DFT (PBEsol) predicts that Sc6ZrTe9 in P-31m, trigonal has a magnetic moment of 0.00 Bohr magnetons per atom. r2SCAN meta-GGA predicts that La3ZnTiS7 in P63 has a computed E_g of 0.40 eV. r2SCAN meta-GGA gives HgGe5Si2SbAs in C2, monoclinic a computed E_g of 0.80 eV. r2SCAN meta-GGA gives YIrS3 in Pnma, orthorhombic an E_f of -1.34 eV per atom. r2SCAN meta-GGA gives Sc2HfTaOs4 in P4/mmm, tetragonal a computed E_g of 0.00 eV. r2SCAN meta-GGA gives Ba3Fe4O12 in Im-3m, cubic a density of 5.93 g/cm³, a signed distance to the hull of all other phases (positive above) of 205 meV per atom, an energy of cohesion of 4.91 eV per atom and a density of states at the Fermi energy of 0.32 per eV per atom. r2SCAN meta-GGA gives Na4AuBi in I41/amd, tetragonal a magnetic moment of 0.00 Bohr magnetons per atom. r2SCAN meta-GGA gives Y2S3 in Pnma a mean atomic volume of 21.6 Å³ per atom. When Y2S3 (P21/m) is measured, the volume is 23.57 Å³/atom (293 K, diffraction). r2SCAN meta-GGA gives Mg6Ti2TaO5N4 in P-3m1, trigonal a bulk modulus B_0 of 202 GPa. r2SCAN meta-GGA gives NiAs-type NbS in P63/mmc a density of 6.65 g/cm³, an energy of cohesion of 5.77 eV per atom and a density of states at the Fermi energy of 0.679 per eV per atom. r2SCAN+U gives AlV3O6F2 in Pmm2, orthorhombic an elastic shear modulus of 91 GPa and a Young modulus of 228 GPa. r2SCAN meta-GGA predicts that Re8BC in P-6m2 has a mean atomic volume of 12.9 Å³ per atom.